Simulation summary

[r2SCANh] Li4CaBi2 in R-3m, on the lattice of Li4CaSb2: theoretical lowest direct bandgap = 2.124 eV
[HSE06] chalcopyrite zinc tin phosphide in I-42d, +2% biaxial strain in the (001) plane, other dimensions held: theoretical lowest direct bandgap = 1.496 eV; vs expt.: unstrained ZnSnP2 (chalcopyrite, I-42d): band gap 1.45 eV
[HSE12] Sn5SSe3Te in R3m: theoretical lowest direct bandgap = 0.392 eV
[HSE06] PdHfBa2O6 in Fm-3m: theoretical lowest direct bandgap = 2.628 eV
[PBEsol] Al2BP3 in Imm2, +2.25% biaxial strain in the (001) plane: theoretical lowest direct bandgap = 1.046 eV
[LDA] HfSi in F-43m (remark: doubtful: the gap is so narrow that the bands may be crossed or inverted): theoretical lowest direct bandgap = 0.033 eV
[r²SCAN] palmierite-type strontium orthovanadate, -1.2% biaxial strain in the (0001) plane: theoretical lowest direct bandgap = 4.261 eV; vs expt.: unstrained Sr3V2O8 (R-3m): band gap 3.45 eV (powder, 295 K, UV-visible diffuse reflectance)
[r²SCAN] HfMgSiO5 in Cc, on the lattice of MgTiSiO5: theoretical lowest direct bandgap = 5.305 eV
[r2SCAN+D3(BJ)-ATM] Al3CuP2Se2 in P-4m2: theoretical lowest direct bandgap = 1.204 eV
[r²SCAN] IrHfLiGe in F-43m: theoretical lowest direct bandgap = 1.842 eV
[B1WC] In2CdGeO6 in R-3: theoretical lowest direct bandgap = 2.389 eV
[HSE06] ordered GeSe0.25Te0.75 in P4/mmm: theoretical lowest direct bandgap = 0.353 eV